Calculated properties

Compound & Space group & System & Theory & Remark & Result & experimental value \\
\hline
NbMo2Se2Te4 & P3m1 & -3% biaxial strain in the (0001) plane & optB88-vdW & - & density of states within about 0.2 eV of the Fermi energy 0.442 states/eV per atom & - \\
TiRu$_2$RhAl$_2$ & No. 65 & [010] axis strained uniaxially by -1.2% & MACE-MPA-0 (machine-learned potential) & - & energy relative to the unstrained structure 1.926 meV atom⁻¹; uniaxial stress (tension positive) -3.693 GPa & - \\
SrSc$_2$S$_4$ & No. 97 & - & rev-vdW-DF2 & - & hole effective mass (harmonic mean over directions) 1.145 m0 & - \\
TiCoCuSn & No. 216 & - & SCAN & - & heat of formation -0.26 eV per atom & - \\
Ba$_2$CN$_2$F$_2$ & No. 164 & - & r2SCAN & - & lowest optical-branch frequency at the BZ center (negative for an imaginary mode) 48.47 1/cm & - \\
As$_2$Se$_3$ (arsenic selenide) & No. 164 & under biaxial strain of +2.4% in the (0001) plane, other dimensions fixed & HSE06+D3 & - & lowest optical-branch frequency at the BZ center (negative for an imaginary mode) -66.39 1/cm & - \\
cubic calcium metasilicate perovskite & No. 221 & under uniaxial strain of +2% in the [001] direction, other dimensions fixed & HSE06+BSE & - & refractive index at 589 nm including excitonic effects 1.972 & unstrained CaSiO3 (wollastonite, P-1): refractive index = 1.632 (at 589 nm, single listed value) \\
CsMgZn$_3$As$_3$ & No. 25 & - & PBEsol & - & volume per atom 23.3 Å^3/atom & - \\
Ti$_3$Ru & No. 63 & - & BEEF-vdW & - & heat of formation -0.36 eV per atom & - \\
Ga$_3$Al$_3$TeSe$_2$S$_3$ & No. 157 & - & rVV10 & - & bulk modulus B$_0$ 31 GPa & - \\
YSeH & No. 194 & - & r2SCAN & - & volume per atom 16.7 Å^3/atom & - \\
Sc$_3$S$_4$ & No. 12 & - & PBEsol & - & volume per atom 19.3 Å^3/atom & - \\
ScOI (scandium oxyiodide) & No. 12 & - & rVV10 & - & volume per atom 22.7 Å^3/atom & - \\
Na2AcYS4 & P2/m & - & PET-MAD-S 1.6 (machine-learned potential) & - & lowest optical-branch frequency at the BZ center (negative for an imaginary mode) 64.09 1/cm & - \\
LiCo6P4 & P-6m2 & - & LDA & - & calculated bandgap energy 0.00 eV & - \\
NiSnF$_6$ & No. 148 & - & HSE06 & - & volume per atom 14.0 Å^3/atom & volume = 13.18 Å³/atom (diffraction) \\
HgCN$_2$ (mercury(II) cyanamide) & No. 14 & +1.5% biaxial strain parallel to (010) & CAM-B3LYP & - & calculated bandgap energy 6.37 eV & - \\
Nb$_4$AsP$_3$ & No. 5 & - & PET-OMAD-S (machine-learned potential) & - & S-wave velocity of the polycrystalline material 3.557 km/s; Debye temperature Θ$_D$ from the average sound velocity 468.4 K & - \\
Ba$_2$ZnAl$_7$ & No. 115 & - & revTPSS & - & heat of formation -0.21 eV per atom & - \\
LiCaP & No. 187 & - & PBEsol & - & elastic modulus C$_{33}$ 112.7 GPa; elastic modulus C$_{44}$ 19.39 GPa; Poisson's ratio (Voigt–Reuss–Hill average) 0.234; speed of sound (longitudinal, polycrystalline) 6.478 km/s; S-wave velocity of the polycrystalline material 3.818 km/s; Debye temperature Θ$_D$ from the average sound velocity 469.3 K & - \\
NbRuSi & P4/nmm & on the lattice of NbCoSi & HSE06 & - & density of states within about 0.2 eV of the Fermi energy 0.505 states/eV per atom & - \\
Sc$_2$SnN$_3$ & No. 71 & - & r2SCAN & - & density of states within about 0.2 eV of the Fermi energy 0.216 states/eV per atom & - \\
LuVO$_4$ (lutetium orthovanadate) & No. 63 & - & r²SCAN+rVV10 & - & calculated lowest direct band-gap energy E$_{dir}$ 3.606 eV & LuVO4 (I41/amd): band gap = 3.79 eV (normal-incidence reflectance maximum) \\
Pb$_2$SSe & No. 141 & under 2 GPa pressure & HSE03 & - & calculated bandgap energy 0.55 eV & PbS0.5Se0.5 (alloy, Fm-3m) at ambient pressure: band gap = 0.33 eV (300 K) \\
CdHg$_2$S$_2$Se & No. 160 & - & BEEF-vdW & - & elastic modulus C$_{44}$ 11.03 GPa; Poisson's ratio (Voigt–Reuss–Hill average) 0.363; speed of sound (longitudinal, polycrystalline) 3.091 km/s; S-wave velocity of the polycrystalline material 1.433 km/s; Debye temperature Θ$_D$ from the average sound velocity 156.8 K & - \\
CrFeSe$_2$ & No. 115 & - & r²SCAN+rVV10 & not the ground state & net spin moment 0.87 μB per atom & - \\
NaLiO & No. 65 & - & LDA & doubtful: it includes the strain energy of another functional's geometry & mixing energy relative to Li$_2$O and Na$_2$O in the P42/mnm structure 26.68 meV atom⁻¹ & - \\
CsAlSe$_2$ & No. 15 & - & r2SCAN & - & electron effective mass 0.29 m0 & - \\
Zr3BC3 & P4/mmm & - & HISS & - & volume per atom 12.2 Å^3/atom & - \\
Ba2La4S7O & R3m & - & r2SCAN & - & hole effective mass (harmonic mean over directions) 1.544 m0; maximum phonon frequency at Γ (simulation cell) 310.5 1/cm; mixing energy relative to BaLa$_2$O$_4$ and BaLa$_2$S$_4$ in the Fd$\bar{3}$m structure 25.53 meV atom⁻¹ & - \\
Al2BP3 & P3m1 & - & AM05 & - & volume per atom 17.6 Å^3/atom & - \\
bromellite (beryllia) & - & - & vdW-DF3-opt2 & - & calculated bandgap energy 7.72 eV & band gap = 10.6 eV (wurtzite) \\